DFT results

Ti₄N₂AsSb (P-6m2) by HSE03 -> calculated E_g 0.00 eV
PdGeF₆ (R-3m) by HSE -> calculated E_g 2.72 eV
ZnCo₄ (I4/m), under 4 GPa pressure by DFT-LDA -> calculated E_g 0.00 eV
PbPt₂Ti₂Si (R3m) by PBE0 -> calculated E_g 1.76 eV
MgAu₂Sr₂O₂Se₂ (I4/mmm) by HSE -> calculated E_g 1.02 eV
BaMg2As2 (C2/m) by GGA-PBEsol -> calculated E_g 1.04 eV
hcp ruthenium, [11-20] axis strained uniaxially by -3% by HSE -> calculated E_g 0.00 eV [expt.: unstrained Ru (hexagonal, P63/mmc): band gap = 0 eV (a metal, no gap)]
CaGeF₆ (R-3) by HSE -> calculated E_g 8.84 eV
MoW₂TaSi₈ (Pmmm) by DFT-LDA -> calculated E_g 0.00 eV
Cd₄S₃O (Cm) by HSEsol -> calculated E_g 1.18 eV
PbSnBa₂O₆ (C2/m), +2% strain along [100], no Poisson relaxation by DD-r2SCANH -> calculated E_g 1.68 eV
ZnCu₄Er (F-43m) by OFR2 -> calculated E_g 0.00 eV
Ca3Ag2Al (P4/mmm) by HSE -> calculated E_g 0.00 eV
Cu₃Mg₃Ge (R-3m) by HSE -> calculated E_g 0.00 eV
zincblende SiGe (F-43m), under 6 GPa pressure by HSE -> calculated E_g 1.03 eV [expt.: Si0.5Ge0.5 (alloy, amorphous): optical gap = 1.43 eV (film, hydrogenated a-Si,Ge:H, about 50 at.% Ge, magnetron sputtered, Tauc plot)]
CdAuCuGeS₃Te (P1) by RS-DDH -> calculated E_g 0.91 eV
HZO (P-4m2), 1:1 superlattice by PBE0 -> calculated E_g 6.71 eV
Sn₃Si₄C₃ (Cm) by DFT-LDA -> calculated E_g 0.00 eV
Zn₃Mg₂S₃Te₂ (R3m), [1-100] axis strained uniaxially by +2% by HLE17 -> calculated E_g 1.36 eV
1T-hafnium diselenide (P-3m1), [1-100], [0001] shear strain component = +4.5% by HSE06+D3 -> calculated E_g 1.10 eV [expt.: HfSe2 (P-3m1): band gap = 1.13 eV (n-type)]
Na₂Cs₂OIBr (I4mm) by PBEsol0 -> calculated E_g 3.40 eV
TeO2 (C2), at 3 GPa by DFT-LDA -> calculated E_g 2.55 eV [expt.: TeO2 (P41212) at ambient pressure: band gap = 3.58 eV (powder, 295 K, diffuse reflectance)]
CuPtCaSr (F-43m), lattice parameters set to SrCaPtAu values by HISS+SOC -> calculated E_g 0.00 eV
wurtzite gallium nitride (P6₃mc), [11-20] axis strained uniaxially by +2.4% by GGA-PBEsol -> calculated E_g 1.78 eV [expt.: unstrained GaN (2H, P63mc): band gap = 3.4 eV]
AlInCu₂TeSe₃ (P1) by HSE -> calculated E_g 1.44 eV
ZnCd₂S₂Te (P3m1) by HSE -> calculated E_g 0.55 eV
Pt₃SnO₈ (C2/m) by HSE -> calculated E_g 1.84 eV
AlGaNbTi (Pmmm) by HISS -> calculated E_g 0.00 eV
Zn₃HfMg₂ (P4/mmm) by r2SCAN+SOC -> calculated E_g 0.00 eV
diamond-cubic germanium (Fd-3m) by LDA+SOC -> calculated E_g 0.00 eV
LiAuF₆ (R-3) by PBE0 -> calculated E_g 4.98 eV
CsBaBr3 (I4/mcm) by HISS -> calculated E_g 5.88 eV